## orthorhombic AgAu [No. 59]
r2SCAN+SOC results
formation energy: -0.06 eV atom⁻¹
experiment: Ag0.5Au0.5 (alloy, Fm-3m): formation enthalpy -0.0412 eV/atom (solid solution)

## hexagonal LuN$_4$Sc$_3$ [No. 187]
B3PW91 results
calculated smallest valence-to-conduction band gap at the same k-point: 2.504 eV

## hexagonal Al$_3$Cu$_2$NiY$_3$ [No. 189]
DFT-HSE06 results
N(E) within ~0.2 eV of E$_F$: 0.585 states/eV per atom

## orthorhombic AuTa$_4$ [No. 69]
DFT-r2SCAN results
wavenumber of the lowest-lying optical phonon at the Brillouin zone centre (negative if imaginary): 30.24 cm-1

## monoclinic Li$_2$O$_3$Pt [No. 12]
r2SCAN+D3(BJ) results
formation energy: -1.53 eV atom⁻¹

## tetragonal Cu$_4$NiPd [No. 123]
DFT-r2SCAN results
intrinsic resistivity at 300 K: 2.7 micro-ohm cm

## tetragonal CuNi$_2$Sc$_3$ [No. 123]
DFT-PBEsol results
N(E) within ~0.2 eV of E$_F$: 0.684 states/eV per atom
G$_{Hill}$: 48.24 GPa
VRH Young's modulus: 126.5 GPa
single-crystal elastic constant C11: 167.3 GPa
single-crystal elastic constant C12: 88.97 GPa
single-crystal elastic constant C13: 79.01 GPa

## tetragonal GeLaNRu$_2$Si [No. 107]
r2SCAN+rVV10+SOC results
N(E) within ~0.4 eV of E$_F$: 0.404 states/eV per atom

## zircon-type O$_4$SiZr, (110)-plane biaxial strain: +2%, cell clamped out of plane
DFT-HSE06 results
calculated smallest valence-to-conduction band gap at the same k-point: 6.505 eV

## monoclinic PSr [No. 12]
vdW-DF2 results
V/N: 28.4 Å^3/atom
experiment: PSr (P-62m): volume 28.14 Å³/atom (diffraction)

## tetragonal CGe$_3$Si$_2$ [No. 119]
PBEsol+D3(BJ) results
N(E) within ~0.2 eV of E$_F$: 0.048 states/eV per atom

## trigonal Ge$_7$Si$_3$Sn$_2$ [No. 156], +1.5% shear deformation between [1$\bar{1}$00] and [11$\bar{2}$0]
DFT-r2SCAN results
E$_{strained}$ − E$_{unstrained}$: 0.743 meV atom⁻¹
shear stress σ$_s$: 0.683 GPa

## orthorhombic Mg$_3$O$_8$V$_2$ [No. 64], ε$_{biax}$ = +1% in the (100) plane
DFT-r2SCAN results
E$_{strained}$ − E$_{unstrained}$: 1.734 meV atom⁻¹
average of the two in-plane principal stresses (tension taken as positive): 2.515 GPa

## monoclinic BiGaO$_3$ [No. 8], at 12 GPa
DFT-r2SCAN results
remark: without LO-TO splitting
highest phonon wavenumber at q = 0 (without LO–TO splitting): 704 cm-1

## ordered chalcopyrite P$_2$SnZn
DFT-PBEsol results
lattice parameter along the a axis: 5.623 Å
lattice parameter c: 11.28 Å
ρ: 4.581 g/cm^3
avg. NN distance r$_{NN}$: 2.401 Å
min. Sn–1NN distance: 2.518 Å
longest center-to-vertex distance in the Sn coordination polyhedron: 2.518 Å
experiment: a = 5.651 Å, density 4.52 g/cm³ (chalcopyrite, 298 K, X-ray)

## monoclinic Ca$_2$FN$_2$ [No. 15]
DFT-HSE06 results
formation energy: -1.54 eV atom⁻¹

## Ir2As2TeSe [P21]
vdW-DF2 results
V/N: 21.4 Å^3/atom

## orthorhombic B$_3$N$_2$P [No. 44]
BLYP results
B$_0$: 235 GPa

## MgGaTlSe2Te2 [C2], +3% shear strain between [001] and [010]
PET-MAD-S 1.6 (machine-learned potential) results
wavenumber of the lowest-lying optical phonon at the Brillouin zone centre (negative if imaginary): 54.70 cm-1

## rhombohedral Al$_3$IrMg$_2$ [No. 166]
SevenNet-l3i5 (machine-learned potential) results
single-crystal elastic constant C44: 46.65 GPa
Poisson's ratio (Hill): 0.338
polycrystalline P-wave velocity: 5.335 km/s
shear sound speed (polycrystalline): 2.640 km/s
elastic Debye temperature θ$_D$: 344.4 K

## trigonal InPSr [No. 156]
PET-OMat-S (machine-learned potential) results
wavenumber of the lowest-lying optical phonon at the Brillouin zone centre (negative if imaginary): 101.4 cm-1
average lattice thermal conductivity at 300 K: 3.557 W m-1 K-1
κ$_L$ perpendicular to c at 300 K: 3.923 W m-1 K-1
c-axis lattice thermal conductivity at 300 K: 2.825 W m-1 K-1
lattice thermal conductivity (κ$_{xx}$ + κ$_{yy}$ + κ$_{zz}$)/3 at 300 K with one isotope per element: 3.565 W m-1 K-1

## Hf2TiS4Se2 [P3m1], on the lattice of Hf2SnS4Se2
rVV10 results
remark: doubtful: the k-mesh, or the interpolation on it, may be too coarse
wavenumber of the lowest-lying optical phonon at the Brillouin zone centre (negative if imaginary): -80.27 cm-1

## AlB2-type MnB2 [P6/mmm]
MN15-L results
N(E) within ~0.4 eV of E$_F$: 0.097 states/eV per atom
largest atomic spin magnetic moment: 3.556 μ_B
experiment: ordered moment 2.6 μB (powder, for Mn, neutron diffraction)

## beta-Sn, -0.5% [001] uniaxial strain
r2SCAN-L results
N(E) within ~0.2 eV of E$_F$: 0.484 states/eV per atom
Fermi-surface average of v$_F$: 12.27 10⁵ m/s
E$_{strained}$ − E$_{unstrained}$: -0.164 meV atom⁻¹
applied uniaxial stress (σ > 0 for tension): -0.237 GPa

## Rb5TlC2O6F2 [Pm]
DFT-r2SCAN results
remark: without LO-TO splitting
highest phonon wavenumber at q = 0 (without LO–TO splitting): 1435 cm-1

## zincblende SZn [No. 216], +4.5% shear deformation between [110] and [001]
BLYP+D3(BJ) results
calculated band-gap energy: 2.00 eV
experiment: unstrained SZn (zinc blende, F-43m): band gap 3.68 eV (direct, bulk)

## BaIrGeO6 [P312]
HSEsol results
remark: not the ground state; without LO-TO splitting
highest phonon wavenumber at q = 0 (without LO–TO splitting): 771 cm-1

## triclinic FLaO$_3$Se [No. 2]
r2SCAN+D4 results
orientationally averaged electronic relative permittivity ε$_r$,∞: 2.781
mean long-wavelength refractive index: 1.668

## low cristobalite (O$_2$Si), ε$_{biax}$ = +1% in the (110) plane
Tersoff (force field) results
V/N: 15.5 Å^3/atom
experiment: unstrained O2Si (P41212): volume 14.27 Å³/atom (296 K, diffraction)

## cubic LaNiSb [No. 216], in the unit cell of LuNiSb
LDA (VWN) results
magnetic moment: 0.00 μB/atom

## CsF2 [I4/mmm]
DFT-PBEsol results
wavenumber of the lowest-lying optical phonon at the Brillouin zone centre (negative if imaginary): 109.1 cm-1

## rhombohedral BeCd$_3$S$_2$Te$_2$ [No. 160]
DFT-PBEsol results
remark: without LO-TO splitting
highest phonon wavenumber at q = 0 (without LO–TO splitting): 574 cm-1